Crystal; Symmetry; System; Theory; Remark; Result; observed
Sc2AlN3; C2/m, no. 12; -; PBEsol; -; cell volume per atom 10.3 Å^3/atom; -
rock-salt ZrN; Fm-3m; -; rev-vdW-DF2; -; "density of states N(E) averaged over approximately EF ± 0.2 eV 0.331 states/eV per atom; avg. Fermi velocity vF 10.27 10⁵ m/s"; -
KYF4; R-3m, no. 166; -; r²SCAN+SOC; -; average electron effective mass 0.57 m_e; -
Ca3Au; Pnma; (100) surface, 7.8 Å film; PBEsol; -; work function Φ 2.56 eV; -
CuInSnO4; Imma, no. 74; -; LDA; -; formation energy -1.36 eV per atom; -
ZrOs; Pm-3m; Co substituting for Os, 25% Co; PBEsol; -; "density of states N(E) averaged over approximately EF ± 0.4 eV 0.447 states/eV per atom; spin polarization P close to the Fermi level 16.61 %; total spin moment per cell 0.941 μ_B; max. atomic spin moment ms 1.045 μ_B"; -
(001)-oriented AlN surface; Fm-3m, no. 225; film 6.1 angstroms in thickness; PBE; -; calculated direct gap Eg,dir 3.334 eV; AlN (F-43m): smallest direct gap 5.93 eV (film, spectroscopic ellipsometry)
(001)-oriented FeB surface; Pnma, no. 62; film 7.9 angstroms in thickness; PBEsol; -; "average nearest-neighbor distance 1.905 Å; separation of the film's two opposite outermost atomic planes 6.919 Å; shortest nearest-neighbor distance 1.680 Å"; -
BeO; P42/mnm; (001) surface, 4.0 Å film; Tersoff (force field); -; γ_surf 1.58 J/m²; -
(010)-oriented Cd2ZnSeTe2 surface; Imm2, no. 44; film 8.7 angstroms in thickness; PBE0@PBE; -; ionization potential 6.00 eV; -
MoSTe; Cm, no. 8; ultrathin sheet, 3-layer slab; LDA; -; average electron effective mass 0.81 m_e; -
CdSnSb2; P3m1; -; PET-OMat-S (machine-learned potential); without LO-TO splitting; highest phonon wavenumber at q = 0 (without LO–TO splitting) 173 cm⁻¹; -
Ga3Al2NP4; R3m, no. 160; S-for-P substitution (site 3 of 4), 25% S substitution; LDA; -; calculated energy of the lowest unoccupied state relative to the highest occupied state 0.000 eV; -
Ga2AlP3; I-4m2; (100) surface, 7.7 Å film; SevenNet-l3i5 (machine-learned potential); -; γ_surf 0.77 J/m²; -
(001)-oriented bcc In surface; -; film 5.7 angstroms in thickness; PBE; -; γ_surf 0.41 J/m²; In (I4/mmm): mean surface energy 0.63 J/m² (generally measured just below melting point)
ordered Sn0.25Si0.75O2; C2, no. 5; -; PW91; -; calculated bandgap energy 3.09 eV; -